Simulation summary

Task: estimate the PET-OMAD-S (machine-learned potential) result for Ti2W5 (Fmmm, #69).
Answer: volume 16 Å³ per atom

Q: What does DFT-LDA give for TiMoS4 (Pm)?
A: The density of states within about 0.2 eV of the Fermi level is 0.586 states/eV per atom.

Task: estimate the PBE+D3 result for AgInSTe (I212121, #24) ([010] axis strained uniaxially by -0.75%).
Answer: energy relative to the unstrained cell 0.124 meV/atom and uniaxial stress, positive in tension -0.184 GPa

Q: What does SevenNet-l3i5 (machine-learned potential) give for MnFeCo6 (P4/mmm)?
A: The volume is 11 Å³ per atom.

Task: estimate the PET-MAD-S 1.6 (machine-learned potential) result for K2HgF2Cl2 (I4/mmm).
Answer: formation energy -1.9 eV per atom

Task: estimate the HSE06@PBE result for antifluorite Na2Se ([001] axis strained uniaxially by -2%).
Answer: theoretical smallest direct gap 2.853 eV

Task: estimate the revTPSS result for Zn2SSe (R3m, #160).
Answer: theoretical smallest direct gap 1.470 eV

Q: What does r²SCAN give for AuCu3Sn4 (C2/m, #12) (remark: doubtful: it includes the strain energy of another functional's geometry)?
A: The formation energy is 0.0 eV per atom.

Q: What does GGA-PBE give for HgGaSeTe (C2, #5) (remark: doubtful)?
A: The electron effective mass is 0.47 electron masses.

Task: estimate the DFT-LDA result for W2MoCrN4 (P-3m1, #164) (uniaxial strain ∥ [11-20]: +1.5%, transverse dimensions constant) (remark: doubtful).
Answer: density of states within about 0.2 eV of the Fermi level 0.455 states/eV per atom, energy relative to the unstrained cell 4.681 meV/atom and uniaxial stress, positive in tension 10.16 GPa

Q: What does MACE-MPA-0+D3(BJ) (machine-learned potential) give for HfZrCl8 (P2)?
A: The formation energy is -2.0 eV per atom.

Task: estimate the DFT-LDA result for TiMoSe4 (P-6m2) (+2% uniaxial strain along [0001], other dimensions held) (remark: doubtful).
Answer: density of states within about 0.2 eV of the Fermi level 0.222 states/eV per atom

Task: estimate the r²SCAN result for LaBrCl2 (Pm, #6) ([100] axis strained uniaxially by -3%).
Answer: theoretical band gap 4.2 eV

Task: estimate the MACE-MPA-0 (machine-learned potential) result for PtCoGeSi (Pmn21, #31).
Answer: shear modulus (Hill average) 70.03 GPa and Young's modulus (Hill average) 183.8 GPa

Task: estimate the GGA-PBEsol result for SiS2 (P3221, #154).
Answer: elastic constant C33 111.5 GPa, elastic constant C44 26.11 GPa, Poisson's ratio (Hill average) 0.290, longitudinal speed of sound in a polycrystal 4.853 km/s, transverse speed of sound in a polycrystal 2.638 km/s and elastic Debye temperature 317.3 K

Q: What does HSE06@PBE give for Li2TaNbO6 (R3, #146) (under biaxial strain of +1.2% in the (0001) plane)?
A: The theoretical smallest direct gap is 5.441 eV.

Q: What does DFT-LDA give for Ga2AlN3 (R3)?
A: The theoretical band gap is 2.7 eV.
Experiment gives Ga2AlN3 (alloy, P63mc) a band gap of 4.09 eV (film, photoluminescence peak).

Q: What does PET-MAD-S 1.6 (machine-learned potential) give for β-pyrochlore CsW2O6 (under biaxial strain of -1.5% in the (001) plane)?
A: The energy relative to the unstrained cell is 4.837 meV/atom and the mean in-plane stress, positive in tension is -3.495 GPa.

Task: estimate the GGA-PBEsol result for TaNbN2 (P-6, #174).
Answer: bulk modulus 317 GPa

Task: estimate the PBE+SOC result for W (Im-3m).
Answer: density of states within about 0.2 eV of the Fermi level 0.433 states/eV per atom and mean Fermi velocity 8.124 10⁵ m/s

Task: estimate the AM05 result for rock-salt SnTe (Fm-3m).
Answer: volume 31 Å³ per atom
Experiment gives SnTe (Fm-3m) a volume of 31.45 Å³/atom (diffraction).

Q: What does mBJ give for Pb2GeSiO8 (Cmm2)?
A: The hole mass (harmonic mean over directions) is 2.471 m_e.

Q: What does GGA-PBEsol give for InBiS2 (P-6m2)?
A: The formation energy is -0.1 eV per atom.

Task: estimate the RPBE result for hcp Ag.
Answer: density of states within about 0.2 eV of the Fermi level 0.298 states/eV per atom and mean Fermi velocity 13.16 10⁵ m/s

Q: What does HSE06+D3(BJ) give for a 2D slab of BiPN2F2?
A: The ionization energy is 6.0 eV.

Q: What does DFT-LDA give for Tl2TeCl6 (Fm-3m) (+1% uniaxial strain along [001])?
A: The energy relative to the unstrained cell is 0.150 meV/atom and the uniaxial stress, positive in tension is 0.243 GPa.

Q: What does GGA-PBE give for RhNiAl2 (P4/mmm, #123)?
A: The density is 6.909 g/cm³, the mean distance to the nearest neighbour is 2.563 Å, the lattice constant a is 4.210 Å, the lattice constant c is 2.923 Å and the mean distance from the Ni site to its 8 nearest neighbours is 2.563 Å.

Task: estimate the GGA-PBEsol result for AuInSeTe (R3m, #160).
Answer: volume 30 Å³ per atom

Q: What does DFT-LDA give for Cd2STe (P-4m2, #115) (+1.5% (110) biaxial strain, out-of-plane dimension fixed) (remark: without LO-TO splitting)?
A: The highest zone-center phonon is 256 cm⁻¹.

Task: estimate the GGA-PBEsol result for BaAuAs (P63/mmc, #194) (constrained to the BaAgAs lattice).
Answer: mean distance to the nearest neighbour 2.912 Å and mean distance from the Au site to its 3 nearest neighbours 2.640 Å

Task: estimate the PBE+D3 result for a 2D slab of Bi3SbS3Te3 (remark: doubtful).
Answer: hole mass (harmonic mean over directions) 0.342 m_e

Task: estimate the GGA-PBEsol result for RuCo2PdSi8 (Pmmm, #47).
Answer: volume 14 Å³ per atom